Calculated properties

SmTi2AlN (P4/mmm, #123), under an applied pressure of 1.5 GPa / PBEsol / net magnetization 1.20 μB per atom
MnTiVO4 (Cm), +1.6% biaxial strain in the (010) plane / r2SCAN / net magnetization 0.39 μB per atom
WCrNi6 (Pmm2, #25) / vdW-DF2 / net magnetization 0.00 μB per atom
VI3 (vanadium(III) iodide) (C2/m, #12) / r2SCAN+D3(BJ) / net magnetization 0.50 μB per atom [experiment: VI3 (R-3): saturation moment per atom 0.3 μB (magnetization)]
CsCrSe2 (R-3m) / LDA / net magnetization 0.75 μB per atom
WRu4Co3 (Cmm2, #35), under an applied pressure of 1.5 GPa / TASK / net magnetization 0.54 μB per atom
LiNiC2O6 (R-3, #148) / r2SCAN / net magnetization 0.10 μB per atom
CrRh2Te4 (C2/m) / WC / net magnetization 0.45 μB per atom